DFT results

When unstrained ZnTe (P63mc) is measured, the volume is 27.59 Å³/atom (diffraction).
Q: What does AM05 give for wurtzite zinc telluride [P63mc] (uniaxial strain ε = +1% along [11-20])?
A: The volume is 28.4 Å^3/atom.

Task: estimate the optB88-vdW result for CaLa3Se4 [Cmmm].
Answer: volume 28.2 Å^3/atom

Task: estimate the GGA-PBEsol result for MnFeNi6 [P4/mmm] (at 4 GPa).
Answer: DOS within ~0.4 eV of E_F 0.923 states/eV per atom, spin polarization ratio near the Fermi energy -13.94 % and highest spin moment of any atom 3.127 μB

Task: estimate the GGA-PBEsol result for NbPd [P4/mmm].
Answer: lowest optical phonon frequency at Γ (imaginary shown as negative) 146.9 1/cm

Task: estimate the TPSS result for LiCrTe2 [P-3m1].
Answer: net spin moment 0.75 μB/atom

Q: What does r2SCAN meta-GGA give for ThBi [Imma]?
A: The formation energy from the elements is -0.38 eV per atom.

Task: estimate the GW (G0W0 from r²SCAN) result for AgHgSI [Pmma].
Answer: calculated minimum direct energy gap 2.378 eV

Q: What does r²SCAN+SOC give for SrNiGa6 [P4/mmm]?
A: The calculated bandgap is 0.00 eV.

Task: estimate the rigid-ion Morse (force field) result for LiMgFeO3 [Imm2].
Answer: G_H 108.6 GPa, polycrystalline Young's modulus (Hill) 272.0 GPa, VRH Poisson's ratio 0.252, aggregate compressional wave velocity V_P 8.781 km/s, polycrystalline shear wave velocity 5.055 km/s and elastic-constant Debye temperature T_D 809.6 K

Task: estimate the DFT-LDA result for MnAu6Ag2 [C2/m] (-1.2% biaxial strain parallel to (100)).
Answer: DOS within ~0.2 eV of E_F 0.304 states/eV per atom, spin polarization ratio near the Fermi energy -4.97 % and highest spin moment of any atom 4.099 μB

Q: What does r2SCAN meta-GGA give for Zr2GeC MAX phase?
A: The formation energy from the elements is -0.94 eV per atom.

Q: What does SevenNet-l3i5 (machine-learned potential) give for Au12Sn3Sb [Fmm2]?
A: The formation energy from the elements is -0.03 eV per atom.

Q: What does PET-OMAD-S (machine-learned potential) give for W2GaC [R3m]?
A: The G_H is 43.01 GPa, the polycrystalline Young's modulus (Hill) is 120.2 GPa, the elastic tensor component C11 is 210.5 GPa, the elastic tensor component C12 is 164.5 GPa, the elastic tensor component C13 is 220.8 GPa and the elastic tensor component C33 is 335.1 GPa.

Q: What does r2SCAN meta-GGA give for Zn2Sb2O7 [C2/m] (remark: doubtful: the cell may not be fully relaxed)?
A: The hole conductivity effective mass (directional harmonic mean) is 2.678 m0.

Task: estimate the GGA-PBEsol result for Y3Rh2Au [P4/mmm].
Answer: K_0 111 GPa

Task: estimate the vdW-DF3-opt1 result for SnV2S2Se4 [C2/m] (remark: doubtful: it includes the strain energy of another functional's geometry).
Answer: formation energy from the elements -0.59 eV per atom

Task: estimate the r²SCAN-L result for CoFeAs [P4/nmm].
Answer: formation energy from the elements -0.05 eV per atom

Task: estimate the GGA-PBEsol result for Mg4HfTiO8 [P-1].
Answer: formation energy from the elements -2.98 eV per atom

Task: estimate the r2SCAN meta-GGA result for Ru5RhPt2 [P3m1] (+0.75% uniaxial strain along [11-20]).
Answer: unit-cell parameter a 2.724 Å, unit-cell edge length c 17.49 Å, mass density 14.68 g/cc, average nearest-neighbor distance ⟨d_NN⟩ 2.634 Å, shortest center-to-vertex distance in the Rh coordination polyhedron 2.680 Å and d_max from Rh to its first coordination shell 2.744 Å

Q: What does DFT-LDA give for Na2SnMoN4 [I-4]?
A: The calculated bandgap is 1.58 eV.

Task: estimate the GGA-PBEsol result for silver aluminium telluride (AgAlTe2) [Amm2] (remark: doubtful: it relaxed to a cell whose proportions differ from the given one's by over 8%).
Answer: formation energy from the elements -0.20 eV per atom

Q: What does CAM-B3LYP give for CuWO3F2 [P21/m] (under an applied pressure of 16 GPa)?
A: The net spin moment is 0.14 μB/atom.

Q: What does PET-OMAD-S (machine-learned potential) give for CoPO [P213]?
A: The G_H is 104.7 GPa, the polycrystalline Young's modulus (Hill) is 265.9 GPa, the elastic tensor component C11 is 400.5 GPa, the elastic tensor component C12 is 89.00 GPa, the elastic tensor component C44 is 79.82 GPa and the VRH Poisson's ratio is 0.270.

Q: What does rev-vdW-DF2 give for Ti4Se6TeS [P1] (remark: doubtful: it includes the strain energy of another functional's geometry)?
A: The formation energy from the elements is -1.15 eV per atom.